First-principles data

As measured, Mn3N2 (I4/mmm) has an ordered moment of 3.4 μB (for Mn, 11 K, neutron powder diffraction). When η-manganese(II) nitride is calculated with r2SCAN+rVV10, the largest atomic moment is 3.36 μB, the magnetisation is 0.00 T, the size of the spin polarisation at Fermi level is 0.00 % and the lead of parallel spins over the best other order is -257.9 meV per magnetic atom.

When Fe17Rb13O32 (space group P1) is calculated with r2SCAN+U, the largest atomic moment is 3.86 μB, the magnetisation is 0.06 T and the lead of parallel spins over the best other order is -331.4 meV per magnetic atom.

When Sc3ZrN (space group P63/mmc) is calculated with r2SCAN (remark: the magnetic order is undecided), the largest atomic moment is 0.45 μB, the magnetisation is 0.20 T, the size of the spin polarisation at Fermi level is 6 % and the lead of parallel spins over the best other order is 1 meV per magnetic atom.

We ran r2SCAN+U on MnCoBi2O6 (space group R3) and found that its largest atomic moment is 2.77 μB, its magnetisation is 0.58 T and its lead of parallel spins over the best other order is 18 meV per magnetic atom.

When ferric titanate (space group C2) is calculated with r2SCAN+U, the largest atomic moment is 3.93 μB, the magnetisation is 0.00 T and the lead of parallel spins over the best other order is -168 meV per magnetic atom.

When ZnCuMnP2 (space group P42/nmc) is calculated with r2SCAN+rVV10, the largest atomic moment is 3.51 μB, the magnetisation is 0.00 T, the size of the spin polarisation at Fermi level is 0.00 % and the lead of parallel spins over the best other order is -27 meV per magnetic atom.

We ran r2SCAN on RuBiO4 (space group P21) and found that its largest atomic moment is 1.29 μB, its magnetisation is 0.00 T and its lead of parallel spins over the best other order is -149 meV per magnetic atom.

We ran r2SCAN on IrSr2O5 (space group Pna21) and found that its largest atomic moment is 1.04 μB, its magnetisation is 0.00 T and its lead of parallel spins over the best other order is -32 meV per magnetic atom.

When TiCu3Au2 (space group Cmcm) is calculated with r2SCAN, the largest atomic moment is 0.69 μB, the magnetisation is 0.00 T, the size of the spin polarisation at Fermi level is 0.00 % and the lead of parallel spins over the best other order is -18 meV per magnetic atom.

We ran r2SCAN on Al3Mn4Si5 (space group C2) and found that its largest atomic moment is 1.55 μB and its magnetisation is 0.00 T.

When Mn3V (space group Immm) is calculated with r2SCAN (remark: the magnetic order is undecided), the largest atomic moment is 3.56 μB, the magnetisation is 0.00 T and the size of the spin polarisation at Fermi level is 0.00 %.

We ran r2SCAN+U on Tc3SnCu3CaO12 (space group P21/m) (remark: the magnetic order is undecided) and found that its largest atomic moment is 1.63 μB, its magnetisation is 0.16 T and its lead of parallel spins over the best other order is -160 meV per magnetic atom.